DFT results

[GGA-PBEsol] nickel (Ni) in Im-3m: density of states within about 0.2 eV of the Fermi level = 1.685 states/eV per atom, mean Fermi velocity = 2.662 10⁵ m/s, spin polarisation near the Fermi level = -58.15 %, largest spin moment on one atom = 0.522 μB, energy relative to the fcc structure = 102.1 meV/atom; vs measured: Ni (fcc, Fm-3m): ordered moment 0.6 μB (for Ni, 0 K, neutron diffraction)
[RPBE] vanadium disulfide (VS2), two-dimensional crystal, -3% uniaxial strain in its plane, at right angles to a shortest lattice vector: density of states within about 0.2 eV of the Fermi level = 0.338 states/eV per atom, spin polarisation near the Fermi level = -1.50 %, largest spin moment on one atom = 0.844 μB
[GGA-PBEsol] CaZn2 in P6/mmm, +2% biaxial strain in the (0001) plane: density of states within about 0.2 eV of the Fermi level = 0.661 states/eV per atom, mean Fermi velocity = 5.678 10⁵ m/s
[GGA-PBEsol] AuSb2Sn2 in Aea2, -1% biaxial strain in the (001) plane (remark: doubtful): density of states within about 0.2 eV of the Fermi level = 0.488 states/eV per atom, energy relative to the unstrained cell = 1.068 meV/atom
[DFT-LDA] GePdPt in I-4m2: density of states within about 0.2 eV of the Fermi level = 0.276 states/eV per atom, mean Fermi velocity = 9.755 10⁵ m/s
[DFT-LDA] Re2Cr in P-3m1, -2.4% biaxial strain in the (10-10) plane: density of states within about 0.2 eV of the Fermi level = 1.106 states/eV per atom, energy relative to the unstrained cell = 29.00 meV/atom, mean in-plane stress, positive in tension = -14.82 GPa
[SCAN] rock-salt InAs in Fm-3m: density of states within about 0.2 eV of the Fermi level = 0.534 states/eV per atom, mean Fermi velocity = 8.453 10⁵ m/s
[RPBE] stannite copper manganese tin sulfide in I-42m: density of states within about 0.2 eV of the Fermi level = 0.130 states/eV per atom, spin polarisation near the Fermi level = 19.06 %, largest spin moment on one atom = 3.957 μB; vs measured: ordered moment 4.28 μB (for Mn, at 2 K, by neutron diffraction, on a single crystal)
[PBE+D4] SrAl2Ag in P4/mmm: density of states within about 0.2 eV of the Fermi level = 0.317 states/eV per atom
[GGA-PBEsol] CsCl-type HgLa in Pm-3m: density of states within about 0.2 eV of the Fermi level = 1.378 states/eV per atom, mean Fermi velocity = 3.430 10⁵ m/s
[PBE+D3] As4BIn3 in R3m: density of states within about 0.2 eV of the Fermi level = 0.060 states/eV per atom
[r²SCAN] Ag2La in Imma: density of states within about 0.2 eV of the Fermi level = 0.780 states/eV per atom
[GGA-PBE] Ta2NbGe6 in C222: density of states within about 0.2 eV of the Fermi level = 0.392 states/eV per atom
[GGA-PBE] Mn2Co2N in Cmmm, +1.5% uniaxial strain along [100]: density of states within about 0.2 eV of the Fermi level = 0.743 states/eV per atom, largest spin moment on one atom = 2.520 μB, energy relative to the unstrained cell = 1.235 meV/atom, uniaxial stress, positive in tension = 2.365 GPa
[rSCAN] ε-dititanium nitride in P4_2/mnm, -2.4% biaxial strain in the (001) plane: density of states within about 0.2 eV of the Fermi level = 0.460 states/eV per atom
[DFT-LDA] gallium phosphide (GaP) in P6_3/mmc, at 3 GPa: density of states within about 0.2 eV of the Fermi level = 0.164 states/eV per atom, mean Fermi velocity = 4.320 10⁵ m/s
[GGA-PBEsol] SiTa in P6_3/mmc: density of states within about 0.2 eV of the Fermi level = 0.455 states/eV per atom, mean Fermi velocity = 5.487 10⁵ m/s
[GGA-PBE] Si6Ta2Ti in C222, -2% uniaxial strain along [010]: density of states within about 0.2 eV of the Fermi level = 0.237 states/eV per atom, energy relative to the unstrained cell = 6.572 meV/atom, uniaxial stress, positive in tension = -7.343 GPa
[GGA-PBE] CuRh in Pmma, +1.2% uniaxial strain along [010]: density of states within about 0.2 eV of the Fermi level = 1.249 states/eV per atom, mean Fermi velocity = 2.611 10⁵ m/s, spin polarisation near the Fermi level = -15.66 %, largest spin moment on one atom = 0.679 μB
[DFT-LDA] Co2RuSi6 in Immm, at 10 GPa: density of states within about 0.2 eV of the Fermi level = 0.420 states/eV per atom
[GGA-PBE] Hf3N4Zr3 in C2/m: density of states within about 0.2 eV of the Fermi level = 0.416 states/eV per atom
[rev-vdW-DF2] PtSnTe4 in P2/m, -3% biaxial strain in the (010) plane (remark: doubtful): density of states within about 0.2 eV of the Fermi level = 0.411 states/eV per atom, energy relative to the unstrained cell = 17.00 meV/atom
[GGA-PBEsol] TeMoO6 in P4/mmm (remark: doubtful): density of states within about 0.2 eV of the Fermi level = 0.166 states/eV per atom
[optB88-vdW] NbSi2Ta2V in Amm2, at 6 GPa: density of states within about 0.2 eV of the Fermi level = 0.509 states/eV per atom